| crystal | space group | case | observed | functional | remark | theoretical E_gap [eV] |
|---|---|---|---|---|---|---|
| rock-salt strontium telluride | Fm-3m, no. 225 | under 0.5 GPa | SrTe (Fm-3m) at ambient pressure: smallest direct gap = 3.6 eV (optical spectroscopy) | hybrid DFT (HSE06) | - | 2.3 |
| tetragonal TaWN | P4/nmm, no. 129 | - | - | DFT (LDA) | - | 0.0 |
| cubic ordered K0.25Li0.75I | Pm-3m, no. 221 | - | - | PBE+D3(BJ) | - | 3.7 |
| vacancy-ordered double perovskite cesium hexachlorostannate | Fm-3m, no. 225 | +1% (001) biaxial strain, out-of-plane dimension fixed | unstrained Cs2SnCl6 (cubic vacancy-ordered perovskite, Fm-3m): optical gap = 4.4 eV (powder, optical absorption) | HSE06@PBE | - | 4.0 |
| cubic CaPb3 | Pm-3m, no. 221 | - | band gap = 0 eV (L1_2, a metal, no gap) | DFT (PBEsol) | - | 0.0 |
| zinc-blende ZnS | - | under uniaxial strain of +3% in the [001] direction, other dimensions fixed | unstrained ZnS (zincblende, F-43m): band gap = 3.8 eV (direct) | GW (G0W0 from PBE) | - | 3.2 |
| rock-salt calcium sulfide | Fm-3m, no. 225 | under 4 GPa | CaS (NaCl type, Fm-3m) at ambient pressure: band gap = 4.43 eV (single crystal, 2 K, indirect, X conduction band to Gamma valence band) | HSE06@PBE | - | 3.3 |
| delafossite copper indium oxide | - | - | - | DFT (LDA) | - | 0.4 |
| wurtzite ZnO | P63mc | +2% biaxial strain in the (0001) plane | unstrained ZnO (P63mc): band gap = 3.2 eV (300 K) | GW (G0W0 from PBE) | - | 1.9 |
| MgAgAs-type hafnium nickel tin | - | under biaxial strain of +2.4% in the (001) plane | HfNiSn (half-Heusler, F-43m): band gap = 0.22 eV (approximate, undoped) | revPBE | - | 0.2 |
| rock-salt lead selenide | Fm-3m, no. 225 | under 2 GPa | PbSe (Fm-3m) at ambient pressure: band gap = 0.28 eV (300 K) | GW (G0W0 from PBEsol) | - | 0.6 |
| VZr2N3 | P-3m1 | - | - | DFT (PBE) | doubtful | 0.0 |
| B2 AuMg | - | - | - | DFT (PBE) | - | 0.0 |
| hexagonal CaCd2 | P6/mmm, no. 191 | - | - | DFT (PBE) | - | 0.0 |
| zinc-blende boron nitride | - | uniaxial strain ε = -1.2% along [110] | unstrained BN (cubic (zincblende), F-43m): band gap = 6.0 eV (indirect) | non-SCC DFTB (tight binding) | - | 8.7 |
| rhombohedral potassium niobate | R3m, no. 160 | - | - | WC | - | 2.1 |
| trigonal CaMg2As2 | P-3m1, no. 164 | - | - | HSE06@PBE | - | 1.9 |
| AlB2-type titanium diboride | - | - | band gap = 0 eV (a metal, no gap) | DFT (r2SCAN) | - | 0.0 |
| rhombohedral HfSiC2 | R3m, no. 160 | under biaxial strain of +1.2% in the (0001) plane | - | DFT (r2SCAN) | - | 1.6 |
| CuPt-ordered GaAlAs2 | R3m | - | - | DFT (PBEsol) | - | 0.8 |
| rhombohedral AlBNAs | R3m, no. 160 | uniaxial strain ε = -3% along [0001] | - | GW (G0W0 from PBE) | - | 1.2 |
| B20 PtAl | P213, no. 198 | under 6 GPa | PtAl (cubic chiral B20 (FeSi type), P213) at ambient pressure: band gap = 0 eV (metallic, no gap) | PW91 | - | 0.0 |
| tetragonal AlBAs2 | P-4m2, no. 115 | - | - | GW (G0W0 from PBE) | - | 1.2 |
| cubic CaP6 | Pm-3m, no. 221 | - | - | DFT (r2SCAN) | - | 0.0 |